DFT results

[PBEsol] triclinic BaSiTe3 (P-1, triclinic): calculated direct band gap = 0.880 eV
[HSE06] tetragonal SrPbSe2 (P4/mmm, tetragonal): calculated direct band gap = 1.321 eV
[r2SCAN+rVV10] trigonal SrNiTeO6 (P312, trigonal), under biaxial strain of +1.2% in the (0001) plane: calculated direct band gap = 1.663 eV
[HSE06] monoclinic ordered Rb0.5K0.5AsF4 (C2, monoclinic): calculated direct band gap = 6.410 eV
[HISS] Ga3B4P7 (I-4m2), -3% biaxial strain in the (100) plane: calculated direct band gap = 0.780 eV, E_strained − E_unstrained = 29.21 meV atom⁻¹, mean in-plane normal stress in the tension-positive convention = -10.99 GPa
[r²SCAN] Mg2SeTe (P3m1), -1.5% biaxial strain in the (0001) plane: calculated direct band gap = 2.349 eV
[HSEsol] tetragonal InAl2P2As (I-4m2, tetragonal), ε_[110] = -2.4%, uniaxial: calculated direct band gap = 2.367 eV
[PBEsol] orthorhombic ordered Sc0.6In0.2Al0.2N (Imm2, orthorhombic): calculated direct band gap = 1.109 eV
[HSE06] GaSb-I, at 3 GPa: calculated direct band gap = 1.114 eV; vs experimental value: GaSb (zincblende, F-43m) at ambient pressure: band gap = 0.73 eV (300 K)
[DD-r2SCANH] CaHAs (Pnma): calculated direct band gap = 1.599 eV
[evGW0@r2SCAN] wurtzite SiC, ε_[1-100] = +2.4%, uniaxial: calculated direct band gap = 5.045 eV; vs experimental value: unstrained SiC (cubic, F-43m): smallest direct gap = 6.0 eV (300 K)
[HSE06] rhombohedral SrRuZnH6 (R3m, rhombohedral): calculated direct band gap = 3.567 eV
[HISS] trigonal CsZnBiF6 (P312, trigonal): calculated direct band gap = 6.736 eV, Hill shear modulus = 7.04 GPa, E_Hill = 19.42 GPa, C11 = 50.99 GPa, C12 = 41.42 GPa, C13 = 15.44 GPa
[optB88-vdW] monoclinic ordered Cs0.4Li0.6I (C2/m, monoclinic), at 8 GPa: calculated direct band gap = 3.829 eV
[DD-r2SCANH+SOC] monoclinic Ca3Sn2PbTe6 (C2/m, monoclinic), under biaxial strain of -0.5% in the (001) plane: calculated direct band gap = 0.173 eV
[B1WC] orthorhombic N (Cmcm, orthorhombic), ε_[010] = -1.5%, uniaxial: calculated direct band gap = 9.142 eV; vs experimental value: N2 (Pa-3): optical gap = 8.5 eV (film, 6 K, VUV absorption)
[rVV10] monoclinic ordered PtS1.5Se0.5 (Pm, monoclinic), same cell size and shape as Sn2S3Se: calculated direct band gap = 0.846 eV
[r2SCANh+SOC] Cu2Sc2STe3 (C2): calculated direct band gap = 1.050 eV
[HSE06] LuSbO4 (Cmmm), on the lattice of ScSbO4: calculated direct band gap = 3.741 eV
[LDA (VWN)] rhombohedral ordered Mg0.8Zn0.2O (R-3m, rhombohedral): calculated direct band gap = 3.475 eV
[DSH] CdGa2O4 (Fd-3m), on the lattice of CdIn2O4: calculated direct band gap = 2.973 eV
[PBEsol] K5AuCl4 (C2/m): calculated direct band gap = 3.406 eV
[HSE06] Na3In2GaO6 (P-31m), -2% uniaxial strain along [0001]: calculated direct band gap = 4.003 eV
[HSE06] rhombohedral PbAl4Sb4S (R3m, rhombohedral), same cell size and shape as CdAl4Sb4S: calculated direct band gap = 1.342 eV
[HSE06] Ca2ZnO3 (Pnma): calculated direct band gap = 4.672 eV
[r²SCAN] Mg3V2O8 (Cmce), +1% biaxial strain in the (001) plane, other dimensions held: calculated direct band gap = 3.688 eV; vs experimental value: unstrained Mg3V2O8 (Cmce): optical gap = 3.85 eV (fundamental absorption boundary, optical absorption)
[r²SCAN] ZnCd3Te4 (R3m): calculated direct band gap = 1.149 eV
[PBEsol] orthorhombic Rb2TeS2 (Cmc21, orthorhombic), under biaxial strain of +2% in the (001) plane: calculated direct band gap = 1.077 eV
[GFN1-xTB (tight binding)] tetragonal B2NP (P-4m2, tetragonal), under biaxial strain of +1.6% in the (001) plane: calculated direct band gap = 3.132 eV
[r²SCAN] KTaO3 (Pm-3m), started as Pm-3m: calculated direct band gap = 3.265 eV; vs experimental value: smallest direct gap = 4.35 eV (single crystal, spectroscopic ellipsometry)
[HSE06] LiAgAl2Se4 (I-42m), +5.4% shear strain between [110] and [001]: calculated direct band gap = 2.581 eV
[HSE06] monoclinic Ba2CdGa2O6 (C2/m, monoclinic): calculated direct band gap = 3.256 eV